Calculated properties

Task: estimate the r2SCAN result for SrCu3O4 [#65].
Answer: highest spin moment of any atom 0.573 Bohr magnetons

Q: What does r2SCAN+D3(BJ) give for CuC4N2H4Cl2 [#12] (at 1.5 GPa)?
A: The highest spin moment of any atom is 0.608 Bohr magnetons.

Q: What does r2SCAN give for matlockite-type GdOCl?
A: The highest spin moment of any atom is 6.855 Bohr magnetons.

Task: estimate the B1WC result for PrTeF [#129].
Answer: highest spin moment of any atom 1.927 Bohr magnetons

Task: estimate the LDA result for TiMnRhSn [F-43m] (on the lattice of TiMnRhGe).
Answer: highest spin moment of any atom 0.000 Bohr magnetons

Q: What does PBEsol+U+SOC give for DyTi2Co2 [I4/mmm] (+1.5% uniaxial strain along [100], other dimensions held)?
A: The highest spin moment of any atom is 4.929 Bohr magnetons.

Experiment gives FeF3 (R-3c) an ordered moment of 4.45 μB (rhombohedral, for Fe, neutron diffraction).
Q: What does PBEsol+U give for rhombohedral FeF3 [R-3c] (remark: not the ground state)?
A: The highest spin moment of any atom is 4.565 Bohr magnetons.

Task: estimate the HSE06+D3 result for Mn2F3I [Cm] (remark: not the ground state).
Answer: highest spin moment of any atom 4.585 Bohr magnetons

Experiment gives unstrained NiWO4 (P2/c) an ordered moment of 2.25 μB (single crystal, for Ni, single-crystal neutron diffraction).
Q: What does r2SCAN give for NiWO4 [#13] (-3% biaxial strain in the (100) plane) (remark: not the ground state)?
A: The highest spin moment of any atom is 1.665 Bohr magnetons, the E(ε) − E(0) is 17.94 meV/atom and the average in-plane stress (tensile positive) is -9.128 GPa.

Q: What does HSE06 give for NbWMoO9 [#156]?
A: The highest spin moment of any atom is 0.320 Bohr magnetons.

Task: estimate the r2SCAN result for inverse Heusler Ti2CoSi.
Answer: highest spin moment of any atom 1.565 Bohr magnetons

Q: What does HSE06 give for TiGe [#44] (on the lattice of SnGe)?
A: The highest spin moment of any atom is 1.411 Bohr magnetons.

Task: estimate the HSE06 result for rutile VO2 [#136] (+2% uniaxial strain along [110]).
Answer: highest spin moment of any atom 0.890 Bohr magnetons, E(ε) − E(0) 5.635 meV/atom and uniaxial normal stress (compression negative) 9.072 GPa

Task: estimate the HSE06 result for Cu2MnSnOSe3 [Cm].
Answer: highest spin moment of any atom 4.208 Bohr magnetons

Task: estimate the PBEsol result for GdTaO4 [P2/c].
Answer: highest spin moment of any atom 6.870 Bohr magnetons

As measured, unstrained NiTiO3 (R-3) has an ordered moment of 2.25 μB (for Ni).
Q: What does HSE06 give for ilmenite NiTiO3 [#148] (-1.5% uniaxial strain along [0001]) (remark: not the ground state)?
A: The highest spin moment of any atom is 1.737 Bohr magnetons, the E(ε) − E(0) is 1.694 meV/atom and the uniaxial normal stress (compression negative) is -3.594 GPa.

Q: What does LAK give for La3MoO6 [#148] (remark: not the ground state)?
A: The highest spin moment of any atom is 2.516 Bohr magnetons.

Task: estimate the r2SCAN result for BaCo2F6 [#162] (+2.4% uniaxial strain along [11-20], other dimensions held).
Answer: highest spin moment of any atom 2.704 Bohr magnetons, E(ε) − E(0) 2.631 meV/atom and uniaxial normal stress (compression negative) 2.241 GPa

Q: What does PBEsol give for CoPtF6 [#148] (-1.6% biaxial strain in the (10-10) plane)?
A: The highest spin moment of any atom is 2.582 Bohr magnetons, the E(ε) − E(0) is 1.682 meV/atom and the average in-plane stress (tensile positive) is -1.350 GPa.

Task: estimate the SOGGA result for MgVO3 [#63].
Answer: highest spin moment of any atom 0.993 Bohr magnetons

Task: estimate the LDA+U result for Sr2MnZnO2Te2 [Cm].
Answer: highest spin moment of any atom 4.419 Bohr magnetons

Q: What does PBEsol give for orthorhombic GdScO3 (+2% uniaxial strain along [100])?
A: The highest spin moment of any atom is 6.850 Bohr magnetons, the E(ε) − E(0) is 3.583 meV/atom and the uniaxial normal stress (compression negative) is 4.692 GPa.

Task: estimate the HSE06 result for AgCr2BiBr8 [#97] (remark: not the ground state; doubtful: two programs disagree under PBEsol).
Answer: highest spin moment of any atom 3.717 Bohr magnetons

Q: What does HSE03 give for 2H-VTe2 [P63/mmc]?
A: The highest spin moment of any atom is 1.417 Bohr magnetons.